{"compound": "L12 YPd3", "system": "wavelength: 633, thickness: 10", "method": "PBE, from the optical spectrum", "Drude plasma energy ħω_p [eV]": 4.54}
{"compound": "cubic copper(II) sulphide", "space_group": "F-43m, no. 216", "system": "wavelength: 1240, thickness: 200", "experimental value": "CuS (P63/mmc): plasma energy = 4.02 eV (nanostructure, Drude fit)", "method": "r2SCAN, from the optical spectrum", "Drude plasma energy ħω_p [eV]": 5.86}